DFT results

Sc₆GaN₇ in Immm, No. 71 was studied in GGA-PBEsol, where its longest distance from Ga to its first shell of neighbours equals 2.233 Å.

Within GGA-PBEsol, orthorhombic perovskite BaTiO₃ (+1.5% (010) biaxial strain, out-of-plane dimension fixed) is found to have a mean distance to the nearest neighbour of 2.074 Å, a shortest distance from Ba to its first shell of neighbours of 2.779 Å and a longest distance from Ba to its first shell of neighbours of 2.979 Å.

Within GGA-PBE, Cu₃CoSb₂ in P4mm, No. 99 (remark: doubtful) is found to have a volume of 15.8 Å³ per atom.

Within GGA-PBEsol, LiAg3H4F8 in R-3m (at 3 GPa) (remark: doubtful) is found to have a hole mass (harmonic mean over directions) of 8.359 m_e.

Sn in P63/mmc was studied in GGA-PBE, where its density equals 5.367 g/cm³, its mean distance to the nearest neighbour equals 2.874 Å, its lattice constant a equals 4.699 Å, its lattice constant c equals 15.36 Å and its mean distance from the Sn site to its 4 nearest neighbours equals 2.879 Å. Experimentally, Sn (A5, I41/amd) has a density of 7.3 g/cm³ (298 K).

MnVAsP in P3m1 (at 3 GPa) was studied in optB86b-vdW, where its magnetic moment equals 0.36 μB per atom.

Hf2Ti2VN5 in I4mm was studied in PET-OMat-S (machine-learned potential), where its volume equals 10.5 Å³ per atom.

rocksalt LiBr in Fm-3m, No. 225 was studied in GGA-PBEsol (remark: without LO-TO splitting), where its highest zone-center phonon equals 181 cm⁻¹. Experiment gives LiBr (Fm-3m) a highest zone-centre phonon of 171 cm⁻¹ (film, 295 K, far-infrared transmission minimum).